DFT results

Within hybrid DFT (HSE06), Cu2MgSiSSe3 [Cm] is found to have a calculated energy gap of 2.24 eV.
RbF2 [I4/mmm] was studied in r2SCAN+D3(BJ)-ATM, where its calculated energy gap equals 0.00 eV.
BiLiF6 [P312] was studied in HISS+SOC, where its calculated energy gap equals 6.62 eV.
Within HSE12+SOC, La3YRh4 [Cm] is found to have a calculated energy gap of 0.00 eV.
Within hybrid DFT (HSE06), AgAl [Cmme] is found to have a calculated energy gap of 0.00 eV.
Within DFT (r2SCAN), BaSr3Cu2O4Se2 [I4mm] is found to have a calculated energy gap of 0.00 eV.
Ba2ScFeO6 [Fm-3m] was studied in DFT (PBEsol) (remark: not the ground state), where its calculated energy gap equals 0.21 eV.
LuGeNO2 [Imma] (on the lattice of LaGeNO2) was studied in hybrid DFT (HSE06), where its calculated energy gap equals 1.91 eV.
AlGaIn2As3P [Cm] (+2% biaxial strain in the (001) plane, other dimensions held) was studied in rev-vdW-DF2, where its calculated energy gap equals 0.17 eV.
Al3WHf2 [R-3m] (-1.5% uniaxial strain along [0001]) was studied in hybrid DFT (HSE06), where its calculated energy gap equals 0.00 eV.
InAg4Sr [F-43m] was studied in hybrid DFT (HSE06), where its calculated energy gap equals 0.00 eV.
Hf2GeN [P63/mmc] was studied in HSE12s, where its calculated energy gap equals 0.00 eV.
Experiment gives unstrained BiO2 (C2/c) a band gap of 2.0 eV (powder). BiO2 [C2/c] (-2.4% uniaxial strain along [100]) was studied in hybrid DFT (HSE06) (remark: doubtful: this method may have relaxed the cell to another structure than the given one), where its calculated energy gap equals 2.59 eV.
HfSnS4 [P-3m1] (+1% biaxial strain in the (0001) plane) was studied in HSE06+D3(BJ), where its calculated energy gap equals 1.89 eV.
W6TiTa [P4/mmm] was studied in PBEsol+DMFT, where its calculated energy gap equals 0.00 eV.
Within hybrid DFT (HSE06), Gd3ScO [Pm-3m] (at 6 GPa) (remark: not the ground state) is found to have a calculated energy gap of 0.00 eV.
Within PBEsol+SOC, VGe2 [P6222] is found to have a calculated energy gap of 0.00 eV.
Ir2Nb3Zr3 [Pmm2] was studied in DFT (r2SCAN), where its calculated energy gap equals 0.00 eV.
ZrSeTe [C2/m] (+0.8% uniaxial strain along [100]) was studied in hybrid DFT (HSE06) (remark: doubtful), where its calculated energy gap equals 0.23 eV.
Within DFT (r2SCAN), Cd2Be3STe4 [Cm] is found to have a calculated energy gap of 1.62 eV.
Experimentally, unstrained InSe (layered bulk crystal, polytype not specified, R3m) has a band gap of 1.35 eV (optical transmission). gamma-InSe [R3m] (+1.5% uniaxial strain along [1-100]) was studied in r2SCAN+D3(BJ), where its calculated energy gap equals 0.71 eV.
In experiments on BaO (Fm-3m), the band gap is 3.9 eV. Within CAM-B3LYP, NiAs-type BaO [P63/mmc] is found to have a calculated energy gap of 6.92 eV.
In3YSb2Se6 [Cm] was studied in hybrid DFT (HSE06), where its calculated energy gap equals 1.37 eV.
AlAg3 [P63/mmc] was studied in hybrid DFT (HSE06), where its calculated energy gap equals 0.00 eV.
Within revM06, AlGa2InP4 [P-4m2] (+0.5% biaxial strain in the (001) plane) is found to have a calculated energy gap of 3.35 eV.
In experiments on Pb2BO3Br (P321), the band gap is 3.33 eV (UV absorption edge). Within DFT (r2SCAN), Pb2BO3Br [P321] is found to have a calculated energy gap of 3.71 eV.
Pt5Re [Cmmm] was studied in DFT (r2SCAN), where its calculated energy gap equals 0.00 eV.
Within r2SCAN-L, Cu4RhNb [F-43m] is found to have a calculated energy gap of 0.00 eV.
Within N12-SX, ordered Cd0.25Zn0.75Te [P-4m2] is found to have a calculated energy gap of 1.99 eV.
Within PBEsol+DMFT, Mn3Ir3CrV [P-6m2] is found to have a calculated energy gap of 0.00 eV.
ZnMg2As2 [P3m1] (-0.75% biaxial strain in the (0001) plane) was studied in AM05, where its calculated energy gap equals 0.52 eV.
Within WC, FeCaO2 [P4/mmm] is found to have a calculated energy gap of 0.00 eV.